First-principles data

Formula, Space group, System, Method, Atomic volume [A^3/atom], lab value
vanadium telluride VTe2, "Pa-3, cubic", -, MACE-MPA-0 (machine-learned potential), 25.6, VTe2 (C2/m): volume = 24.47 Å³/atom (diffraction)
WMo3O12, Pm, +1.2% biaxial strain in the (001) plane, rVV10, 13.0, -
ScGaAl2O6, Cm, -, MACE-MPA-0 (machine-learned potential), 11.0, -
Ba2PSbS6, Fm-3m, -, PET-OMAD-S (machine-learned potential), 22.8, -
Ba2NiSi2O7, "P21212, orthorhombic", -, PBE+U, 15.6, -
MoSSe, "P-6m2, hexagonal", P-6m2 order with 35% unlike pairs, PET-OMat-S+D3(BJ) (machine-learned potential), 18.5, -
HfC, P3m1, -, r2SCAN, 15.7, -
intermetallic CuNi3Zn4, "I4/mmm, tetragonal", +0.8% biaxial strain in the (001) plane, PBEsol, 11.7, -
zinc-blende GaAs, "F-43m, cubic", -, GFN1-xTB (tight binding), 24.1, volume = 22.59 Å³/atom (diffraction)
silver tin lead oxide Ag5SnPbO6, "P312, trigonal", -0.75% uniaxial strain along [11-20], r2SCAN, 14.7, -
copper hafnium vanadium oxide Cu2HfVO4, "P4/mmm, tetragonal", -, PBEsol, 10.0, -
intermetallic HfAg3, "P63/mmc, hexagonal", -, PBEsol, 17.9, -
fluorite CaF2, -, -1.5% uniaxial strain along [110], PBE+D3(BJ), 13.6, unstrained CaF2 (Fm-3m): volume = 13.59 Å³/atom (diffraction)
magnesium mercury sulfide MgHg3S4, "Pm, monoclinic", -, PBEsol, 24.7, -
ScBN2, "P3m1, trigonal", -, MACE-MPA-0 (machine-learned potential), 10.0, -
magnesium cadmium zinc oxide MgCd2ZnO4, "Cm, monoclinic", -, PET-OMAD-S (machine-learned potential), 13.9, -